With r2SCAN, we obtain for La2Hf2O5Se2 [I4/mmm, tetragonal] (-0.75% biaxial strain in the (001) plane) a strain component in the direction normal to (001) of 0.920 %. With HSE06, we obtain for BaYAs [I4/mmm] (remark: doubtful: it includes the strain energy of another functional's geometry) an enthalpy of formation of -1.0 eV/atom. With evGW@r2SCAN, we obtain for Ge2S3H2 [R-3] (+0.75% biaxial strain in the (0001) plane) a calculated E_gap of 5.2 eV. With OFR2, we obtain for InCuFe2S4 [I-42m] a DOS within ~0.2 eV of EF of 0.677 states/eV per atom and a largest local spin magnetic moment μ_spin of 2.873 Bohr magnetons. Experimentally, VSe (P63/mmc) has a volume of 16.59 Å³/atom (diffraction). With r2SCAN, we obtain for VSe [P63/mmc] (remark: not the ground state) a V/N of 19 Å³/atom. With AM05, we obtain for vacancy-ordered double perovskite Cs2SnCl6 [Fm-3m, cubic] a bulk modulus of 9 GPa. Calculations on CoCu6Al7 [P2/m, monoclinic] (-1.5% biaxial strain in the (001) plane) with r2SCAN+rVV10 yield a calculated E_gap of 0.0 eV. Experimentally, Xe (solid, Fm-3m) has an exciton binding energy of 1 eV (Frenkel exciton, gap minus lowest exciton energy) and a refractive index of 1.485 (at 589 nm, 80 K). With HSE06+BSE, we obtain for Xe [Fm-3m] a lowest direct exciton binding energy of 1.550 eV, a lowest bright exciton energy of 5.833 eV and a refractive index at 589 nm including excitonic effects of 1.604. Calculations on La2CoSiGe [Cm, monoclinic] (-2.4% uniaxial strain along [100]) with vdW-DF-C09 yield a DOS within ~0.2 eV of EF of 0.790 states/eV per atom. Calculations on In2Al5As4Sb3 [R3m] with PBEsol yield a V/N of 27 Å³/atom. Calculations on Ir3Si4 [R-3m] with optPBE-vdW yield a DOS within ~0.2 eV of EF of 0.295 states/eV per atom. With HSE06, we obtain for CsKTeSe [P3m1, trigonal] (on the lattice of CsRbTeSe) a calculated E_gap of 1.6 eV.